Simulation summary

r2SCAN+rVV10 predicts that Pd19Ga2Te30Br6 (P-1) has a cell volume per atom of 26 A^3/atom.

r2SCAN+rVV10 predicts that Ir4Si3As2Te3 (P1) has an enthalpy of formation of -0.5 eV per atom.

r2SCAN meta-GGA predicts that Sr4Ru4O11 (Pm) has a maximum local magnetic moment of 1.30 μ_B, a saturation magnetisation μ_0M_s of 0.39 T, a modulus of the electron spin polarization P(E_F) of 95 % and an E(lowest non-FM order) − E(FM) of 16 meV per magnetic atom.

r2SCAN+U predicts that Cs2La2Ti3O10 (I4/mmm) has an elastic shear modulus of 47 GPa and a Young's modulus of 114 GPa.

r2SCAN+D4 gives LiB20N20 (P-1) a bulk elastic modulus of 145 GPa.

r2SCAN meta-GGA predicts that interstitial H in Ni2PtGa3 (Cmmm) (remark: in a cell of 12 atoms) has a H–host binding energy for a single guest atom of -0.55 eV and a relaxation volume of one H interstitial of 1.0 Å³.

r2SCAN meta-GGA gives the H interstitial in Pt4Cu5 (I4/mmm) a H–host binding energy for a single guest atom of -0.13 eV, a relaxation volume of one H interstitial of 3.1 Å³ and a difference in total cell magnetic moment (with minus without one interstitial H atom) of 0.00 μ_B.

r2SCAN meta-GGA gives RbYTi2O6 (P4/mmm) a cell volume per atom of 15 A^3/atom.

Measurements on Y4Al2O9 (P21/c) find a volume of 13.60 Å³/atom (293 K, diffraction). r2SCAN meta-GGA gives monoclinic Y4Al2O9 a cell volume per atom of 14 A^3/atom.

r2SCAN+U with 0 eV on Fe and 0 eV on Ti predicts that Tl4Ca8FeTiNb10O39 (P1) (element: O, u: Fe 0 Ti 0) has an energy to create one oxygen vacancy on a crystal facet of 3.30 eV.

r2SCAN+rVV10 gives the (010) surface of Rb2Ge2SiO7 (Cc) a γ_surf of 0.4 J m-2.

r2SCAN meta-GGA predicts that RbBaTaO4 (P4/nmm) has an elastic shear modulus of 48 GPa and a Young's modulus of 122 GPa.

r2SCAN meta-GGA predicts that Mo12Ge11Si13H (Pm) (no spin) has a mass per unit volume of 7.17 g/cm3, a cohesive energy E_c of 4.98 eV per atom and a total density of states (TDOS) at E_F of 0.086 per eV per atom.

r2SCAN+rVV10 gives K2Sc9Te10 (P-3m1) a cell volume per atom of 28 A^3/atom.

GGA-PBEsol gives Y3BiTi4O14 (C2/c) an elastic shear modulus of 95 GPa and a Young's modulus of 245 GPa.

r2SCAN meta-GGA predicts that Rb2CaCdF6 (Pmc21) has a cell volume per atom of 17 A^3/atom.